Calculated properties

MnP-type PdSi (Pnma) (-3% biaxial strain in the (001) plane, other dimensions held) was studied in DFT (PBEsol), where its lowest zone-centre optic mode frequency (negative when imaginary) equals 111.5 cm^-1.
HfTiNS (R3m) was studied in r2SCAN+rVV10, where its average volume per atom equals 13 Å³/atom.
HfNb2Mo (P4/mmm) was studied in DFT (r2SCAN), where its lowest zone-centre optic mode frequency (negative when imaginary) equals 101.5 cm^-1.
Within DFT (r2SCAN), Sc2S3 (R-3c) (+1.6% equibiaxial strain in (11-20)) is found to have a strain energy of 4.546 meV per atom and a mean in-plane stress (negative in compression) of 2.124 GPa.
Mg2NiAg (P4/mmm) was studied in DFT (PBEsol), where its Debye temperature (elastic) equals 323.6 K.
Li2Al2SiGe (P-4m2) was studied in PET-OMAD-S (machine-learned potential), where its polycrystalline shear wave velocity equals 4.205 km/s and its Debye temperature (elastic) equals 533.5 K.
Hf3ScN (Cmcm) was studied in DFT (r2SCAN), where its density of electronic states g(E) within roughly 0.4 eV on either side of the Fermi level equals 0.623 states/eV per atom and its maximum phonon frequency at Γ (simulation cell) equals 582.1 cm^-1.
Within hybrid DFT (HSE06), CrMnAl (I4mm) is found to have an average volume per atom of 12 Å³/atom.
Ca2Os2Ge2C (C2/m) (shear strain of +3.6% between the [010] and [001] directions) was studied in vdW-DF3-opt2, where its density of electronic states g(E) within roughly 0.2 eV on either side of the Fermi level equals 0.351 states/eV per atom, its strain energy equals 3.977 meV per atom and its tangential stress equals 1.966 GPa.
SrScPt2Zn (I-4m2) was studied in SevenNet-0 (machine-learned potential) (remark: without LO-TO splitting), where its top zone-centre optical mode equals 217 cm^-1.
Within SOGGA, cubic ReO3 (at 6 GPa) is found to have a density of electronic states g(E) within roughly 0.2 eV on either side of the Fermi level of 0.209 states/eV per atom, a mean Fermi speed of 9.057 10⁵ m/s, an intraband plasma frequency ω_p (isotropic average) of 5.887 eV and a direction-averaged ρλ of 12.84 10⁻¹⁶ Ω m². In the lab, ReO3 (Pm-3m) at ambient pressure shows a plasma energy of 5.5 eV.
Within DFT (r2SCAN), Ga4SSe3Te2 (R3m) (remark: doubtful: it includes the strain energy of another functional's geometry) is found to have a formation energy of -0.4 eV atom⁻¹.
TiTa2CN2 (P3m1) (fixed TiW2CN2 cell) was studied in DFT (r2SCAN), where its mean nearest-neighbour (NN) spacing equals 2.164 Å and its average distance from the Ta site to its 6 nearest neighbors equals 2.190 Å.
ScRhNiIn (Imm2) was studied in DFT (PBEsol), where its average volume per atom equals 16 Å³/atom.
Cs3Bi3Se5S (Cm) was studied in DFT (r2SCAN), where its relative permittivity ε_r (electronic contribution, averaged over directions) equals 7.849 and its isotropically averaged refractive index n(λ → ∞) equals 2.802.
CuBiOTe (P4/nmm) (-1.5% [100] uniaxial strain) was studied in DFT (r2SCAN), where its average volume per atom equals 19 Å³/atom.
Rh2CuGe (Fm-3m) was studied in r2SCAN+rVV10, where its density of electronic states g(E) within roughly 0.2 eV on either side of the Fermi level equals 0.367 states/eV per atom, its mean Fermi speed equals 5.490 10⁵ m/s, its intraband plasma frequency ω_p (isotropic average) equals 5.379 eV and its direction-averaged ρλ equals 12.16 10⁻¹⁶ Ω m².
Within DFT (r2SCAN), MgPb7SSe7 (P3m1) (remark: doubtful: the cells may differ in a second way, such as a distortion that only some of them made, so their differences needn't come from the stated change) is found to have a theoretical E_g of 1.5 eV.
Pt3PdSi2 (C222) was studied in OFR2, where its density of electronic states g(E) within roughly 0.2 eV on either side of the Fermi level equals 0.297 states/eV per atom.
Within SOGGA11, W2RuPt (Cmmm) is found to have a density of electronic states g(E) within roughly 0.2 eV on either side of the Fermi level of 0.577 states/eV per atom and a mean Fermi speed of 5.369 10⁵ m/s.
Ba2MgCdZn2Se6 (C2/m) was studied in hybrid DFT (HSE06), where its theoretical minimum vertical band gap equals 2.866 eV.
BaSr2NiO4 (C2/c) was studied in revM11, where its magnetic moment equals 0.2 μ_B/atom.
Within QSGW, Li2TiTeO6 (R3) is found to have a theoretical E_g of 6.4 eV. When Li2TiTeO6 (Pnn2) is measured, the band gap is 3.67 eV.
zinc blende MnO was studied in DFT (LDA), where its magnetic moment equals 1.9 μ_B/atom.